Calculated properties

Q: What does PET-OMat-S (machine-learned potential) give for TaVC2 [R-3m]?
A: The V/N is 10.2 Å³ per atom.

Task: estimate the PBE result for Fe₆CoNi [P4/mmm] (lattice parameters set to Fe₆PtNi values).
Answer: magnetization M 2.30 Bohr magnetons per atom

Task: estimate the r2SCAN result for LiMnGaF₆ [P321].
Answer: magnetization M 0.56 Bohr magnetons per atom

Q: What does PBEsol give for cubic palladium disulfide?
A: The V/N is 16.7 Å³ per atom.
Experimentally, PdS2 (Pbca) has a volume of 18.99 Å³/atom (diffraction).

Q: What does r²SCAN+rVV10 give for Mo₄SSe₃Te₄ [Pm] (-2.4% strain applied along the [010] axis)?
A: The lattice parameter a is 5.933 Å, the unit-cell edge length b is 3.326 Å, the c-axis lattice parameter is 13.68 Å, the theoretical density is 7.157 g cm⁻³, the average nearest-neighbor distance ⟨dNN⟩ is 2.560 Å and the minimum first-shell coordination distance d_min of Se is 2.530 Å.

Q: What does PBEsol give for Sc₅InN₆ [C2/m] ((001)-plane biaxial strain: +3%)?
A: The V/N is 11.9 Å³ per atom.

Task: estimate the MACE-MPA-0 (machine-learned potential) result for AuAlTe₂ [P3m1].
Answer: V/N 31.8 Å³ per atom

Q: What does rigid-ion Morse (force field) give for t-zirconium dioxide (remark: doubtful)?
A: The V/N is 11.0 Å³ per atom.
Experimentally, it has a volume of 11.16 Å³/atom (diffraction).

Q: What does LDA give for CrPCl [P6̄m2]?
A: The average DOS within approximately ±0.2 eV of the Fermi level is 0.776 states/eV per atom, the spin polarisation of the electronic states near the Fermi level is 56.00 % and the largest single-site spin moment (m_max) is 3.231 Bohr magnetons.

Task: estimate the MACE-MPA-0+D3(BJ) (machine-learned potential) result for Ga₄Te₂SeS [P3m1].
Answer: C44 13.19 GPa and ν_VRH 0.249

Q: What does PBEsol give for CdPbS2 [P4/mmm] (at 4 GPa)?
A: The average DOS within approximately ±0.2 eV of the Fermi level is 0.140 states/eV per atom.

Q: What does HSE06 give for manganese(II) selenide (MnSe) [Cmc2₁]?
A: The calculated energy gap is 3.43 eV.
Experimentally, MnSe (NaCl type, Fm-3m) has a band gap of 2.5 eV.

Task: estimate the PBEsol result for LaMnGa₂ [P4/mmm].
Answer: average DOS within approximately ±0.2 eV of the Fermi level 0.825 states/eV per atom, average vF 3.018 10⁵ m/s, spin polarisation of the electronic states near the Fermi level -35.79 % and largest single-site spin moment (m_max) 3.149 Bohr magnetons

Task: estimate the LDA result for a two-dimensional crystal of MgHgBr₄.
Answer: ionization potential 6.96 eV

Task: estimate the HSE06@PBE result for CdZn₂SnSe₂Te₂ [Cmm2].
Answer: calculated Eg^dir 1.742 eV

Task: estimate the MACE-MPA-0+D3(BJ) (machine-learned potential) result for SnCdO₂ [Pm] (at 16 GPa).
Answer: V/N 13.1 Å³ per atom

Q: What does PBE give for Cu₂I₃ [R3̄c] (at 8 GPa)?
A: The average DOS within approximately ±0.2 eV of the Fermi level is 0.915 states/eV per atom.

Task: estimate the LDA result for AlBN₂ [Cm] (at 8 GPa).
Answer: calculated Eg^dir 2.603 eV

Q: What does optB88-vdW give for LuNi₂Si₂ [I4/mmm] ((001)-plane biaxial strain: -3%) (remark: without LO-TO splitting)?
A: The highest phonon wavenumber at q = 0 (without LO–TO splitting) is 426 cm⁻¹.

Task: estimate the LDA result for Al₂TeSe [P6₃mc].
Answer: hole effective mass mh* harmonically averaged over directions 0.316 m_e, Hill shear modulus 16.85 GPa, Young's modulus (Voigt–Reuss–Hill average) 42.28 GPa, C11 86.39 GPa and C12 22.32 GPa

Task: estimate the PBEsol result for Sc2GaAlO6 [Cm] (+1.5% uniaxial strain along [100]).
Answer: calculated energy gap 2.80 eV

Q: What does HSE06 give for a two-dimensional crystal of NiPO₃ (remark: not the ground state)?
A: The calculated energy gap is 4.11 eV.

Q: What does PBEsol give for Mg₃SeTe₂ [P3m1] ((0001)-plane biaxial strain: -0.5%)?
A: The energy relative to the unstrained structure is 0.340 meV atom⁻¹ and the average in-plane normal stress (+ tensile, − compressive) is -0.340 GPa.

Task: estimate the SevenNet-0 (machine-learned potential) result for AlB₃N₄ [P4̄3m] (+3% strain applied along the [111] axis).
Answer: V/N 7.2 Å³ per atom